Simulation summary

compound & symmetry & case & functional & result & measured \\
\hline
MnLaSbO₆ & P312 & +2% biaxial strain in the (0001) plane & mBEEF & largest local spin magnetic moment μ_spin 2.826 Bohr magnetons & - \\
Ga₃Mn₂ & P3̄m1 & no spin & DFT-PBEsol & D(E) averaged from about 0.4 eV below to about 0.4 eV above EF 1.226 states/eV per atom; E − EFM (FM-initialized reference) 185.2 meV per Mn atom & - \\
Ti₃Al (trititanium aluminide) & Pm3̄n & - & hybrid DFT (HSE06) & Voigt–Reuss–Hill shear modulus 51.76 GPa; Young's modulus E in the Hill approximation 135.5 GPa; C11 180.9 GPa; C12 86.49 GPa; C44 55.06 GPa; Voigt-Reuss-Hill Poisson ratio ν_VRH 0.309 & Ti3Al (P63/mmc): shear modulus 59 GPa, Poisson's ratio 0.31 (polycrystal, 298 K); Ti3Al (α2, P63/mmc): Young's modulus 145 GPa \\
SnIrHf & P6̄2m & - & LAK & D(E) averaged from about 0.2 eV below to about 0.2 eV above EF 0.190 states/eV per atom & - \\
SnZrHfSe₆ & P3m1 & at 0.5 GPa & SCAN & D(E) averaged from about 0.2 eV below to about 0.2 eV above EF 0.350 states/eV per atom & - \\
AlAgP₂SeS₅ & P1 & - & PET-MAD-S 1.6+D3(BJ) (machine-learned potential) & minimum optical phonon frequency ω_min at the Γ point (imaginary modes negative) 37.75 1/cm & - \\
PbO₂ (lead dioxide) & Fm3̄m & - & GW (G0W0 from PBEsol) & D(E) averaged from about 0.2 eV below to about 0.2 eV above EF 0.295 states/eV per atom; ⟨vF⟩ 2.170 10⁵ m/s & - \\
wurtzite zinc sulfide & P6₃mc & +1.5% biaxial strain in the (11-20) plane & CHGNet 0.3.0 (machine-learned potential) & minimum optical phonon frequency ω_min at the Γ point (imaginary modes negative) 84.82 1/cm & - \\